Computed values

According to PW91, a 2D sheet of ordered SnS₁.₂₅Se₀.₇₅ (both in-plane lattice constants changed by +4.8%) (remark: doubtful) has an IP of 6.6 eV.
According to DFT (PBE), wurtzite zinc(II) oxide [P6₃mc] (-1.6% (0001) biaxial strain) has a cell volume per atom of 12 Å³/atom. As measured, unstrained ZnO (P63mc) has a volume of 11.90 Å³/atom (293 K, diffraction).
According to PBE+D3(BJ), HfSnS₄ [P3m1] has an E_form of -1.1 eV per atom.
At the SevenNet-0 (machine-learned potential) level, L12 TaRh₃ shows a lowest zone-center optical phonon frequency (negative if imaginary) of 64.60 cm⁻¹.